Crystal; Symmetry; System; experiment; Functional; Remark; Result
AgInAsCl; I212121; -; -; DFT (PBE); -; volume 29.8 Å³/atom
Na3NbS4; I-43m, No. 217; -; -; DFT (PBEsol); -; hole mass (harmonic mean over directions) 0.808 m_e
PtNi2TeO6; R3, No. 146; uniaxial strain ∥ [11-20]: -1.6%; -; DFT (PBE); -; volume 11.5 Å³/atom
NiAg; P4/mmm, No. 123; -; -; DFT (PBE); -; formation energy 0.29 eV/atom
ordered Ge0.875Si0.125; P3m1, No. 156; -; -; PET-OMAD-S (machine-learned potential); -; lowest optical phonon at the zone centre (negative if imaginary) 50.14 cm⁻¹
Sr2Cu2SiGe; Pmm2, No. 25; -1% biaxial strain parallel to (001); -; DFT (PBEsol); -; "lattice constant a 4.069 Å; lattice constant b 4.561 Å; lattice constant c 7.189 Å; density 5.016 g/cm³; mean distance to the nearest neighbour 2.661 Å; shortest distance from Sr to its first shell of neighbours 3.261 Å"
PdAuSn4Sb4; C222, No. 21; -; -; DFT (PBEsol); -; formation energy -0.11 eV/atom
ordered Ge0.75Si0.25; P3m1, No. 156; -3% biaxial strain parallel to (0001); -; GFN1-xTB (tight binding); -; volume 22.7 Å³/atom
zinc-blende cadmium sulphide; F-43m, No. 216; -; volume 24.81 Å³/atom (diffraction); DFT (PBEsol); -; volume 24.8 Å³/atom
Cu2AlGaO4; P312, No. 149; -; CuAl0.5Ga0.5O2 (alloy, R-3m): band gap 2.84 eV (optical absorption); hybrid DFT (HSE06); -; computed band gap 2.97 eV
Hg4TeSeS2; Fmm2; -; -; DFT (PBE); -; density of states within about 0.2 eV of the Fermi level 0.461 states/eV per atom
Ca4As2S; P3m1, No. 156; -; -; DFT (PBEsol); -; formation energy -1.01 eV/atom
MoTe2 (molybdenum ditelluride); -; free-standing 2D crystal, ε = +4.8% along the shortest lattice translation, zero transverse strain; -; PBE0@PBE; -; computed band gap 2.17 eV
beta-Y2Si2O7; C2/m; +3.38% shear strain between [010] and [100]; -; PBEsol0; -; computed smallest direct gap 7.136 eV
ordered Hf0.4Zr0.6O2; I4/mmm, No. 139; -1% biaxial strain parallel to (001); -; DFT (PBEsol); -; strain normal to the (001) plane 0.397 %
Fe (iron); Fm-3m, No. 225; -; "Fe (Fm-3m): a = 3.577 Å (nanostructure); Fe (α, Im-3m): density 7.87 g/cm³"; DFT (PBEsol); doubtful; "lattice constant a 3.403 Å; density 9.415 g/cm³; mean distance to the nearest neighbour 2.406 Å"
Fe2AsBr; P-6m2, No. 187; -; -; DFT (PBEsol); -; volume 16.4 Å³/atom
WMo2S6; -; sheet; -; TPSS; -; electron affinity 4.30 eV
TiCrSb; P-62m, No. 189; -; -; PET-OMat-S (machine-learned potential); -; "elastic constant C44 50.06 GPa; Poisson's ratio (Hill average) 0.359; longitudinal speed of sound in a polycrystal 4.462 km/s; transverse speed of sound in a polycrystal 2.090 km/s; elastic Debye temperature 269.2 K"
PbZrO3; Cmcm; -; PbZrO3 (Pbam): density 8.3 g/cm³; DFT (r2SCAN); -; "lattice constant a 8.209 Å; lattice constant b 8.313 Å; lattice constant c 8.307 Å; density 8.117 g/cm³; mean distance to the nearest neighbour 2.192 Å; shortest distance from Pb to its first shell of neighbours 2.489 Å"
ordered In0.5Ga0.5P; P-4m2, No. 115; -; -; DFT (r2SCAN); -; volume 22.9 Å³/atom
Re2PtGa; Pmmm, No. 47; constrained to the Mn2PtGa lattice; -; DFT (PBEsol); -; density of states within about 0.4 eV of the Fermi level 0.871 states/eV per atom
ordered Si0.5Ge0.125Sn0.375; P2, No. 3; -; -; revTPSS; -; formation energy 0.14 eV/atom
Mn2Fe3; Fmmm; -2.4% uniaxial strain along [010]; -; DFT (PBEsol); -; "longest distance from Mn to its first shell of neighbours 2.433 Å; mean transverse strain 0.845 %"